Computed values

With LDA, we obtain for the (001) surface of NbPdSi in Pnma (15.0 Å film) a work function of 4.5 eV.
With rev-vdW-DF2, we obtain for a neutral Mo-on-Te antisite defect (Mo<sub>Te</sub>) (site 3 of 3) in ordered MoSe<sub>0.5</sub>Te<sub>1.5</sub> in P3m1, trigonal (supercell size: 24 atoms, reference: pure elements) a formation energy of 4.1 eV.
With PBE, we obtain for a (11-20)-oriented Al<sub>2</sub>BAs<sub>3</sub> surface in P3m1, trigonal (5.7-Å-thick slab) (remark: doubtful: it includes the strain energy of another functional's geometry) a surface energy of 0.5 J/m2.
With PBE, we obtain for a (110)-oriented AlSb surface in F-43m, cubic (6.6-Å-thick slab) a surface energy of 0.6 J/m2.
With mBJ, we obtain for Si at the Ga position (Si<sub>Ga</sub>) in InGaO<sub>3</sub> in R-3, rhombohedral (25% Si doping) a calculated widest gap near the Fermi level of 3.203 eV and a calculated gap between filled and empty levels of 0.000 eV. As measured, undoped InGaO3 (β-Ga2O3 type, C2/m) has a band gap of 3.3 eV (approximate).
With SCAN, we obtain for a neutral Hf self-interstitial (Hf<sub>i</sub>) in Hf<sub>2</sub>IrAgSn<sub>2</sub> in R3m, rhombohedral (periodic cell with 24 atoms) a largest spin moment on one atom of 0.704 μB.
Calculations on Zr<sub>3</sub>TiGaAl<sub>3</sub> in Pm, monoclinic with AM05 (remark: doubtful: it includes the strain energy of another functional's geometry) yield a formation energy of -0.5 eV/atom.
With LDA, we obtain for C substituting for Ge (next to 2 Si and 2 Sn) in SnSi3Ge4 in Amm2 (1 in 16) (remark: doubtful: it includes the strain energy of another functional's geometry) a substitution energy of 1.0 eV.
Calculations on LiTaO<sub>3</sub> in C2/m, monoclinic with PBEsol yield a formation energy of -2.7 eV/atom. Experimentally, LiTaO3 (rhombohedral, R3c) has a formation enthalpy of -1416 kJ/mol (powder, 298 K, oxide melt solution calorimetry with thermochemical cycle).
With MS2, we obtain for A15 Nb<sub>3</sub>Al in Pm-3n, cubic a density of states within about 0.4 eV of the Fermi level of 1.262 states/eV per atom.
With PW91, we obtain for a (001)-oriented monoclinic HfO<sub>2</sub> surface in P2<sub>1</sub>/c, monoclinic (10.3-Å-thick slab) (remark: doubtful: it includes the strain energy of another functional's geometry) a surface energy of 1.4 J/m2.
With PBEsol, we obtain for HfZrVTiO<sub>8</sub> in Pm, monoclinic an energy of mixing from HfZr2TiO8 and HfV2TiO8 in the Pm structure of 10.80 meV/atom.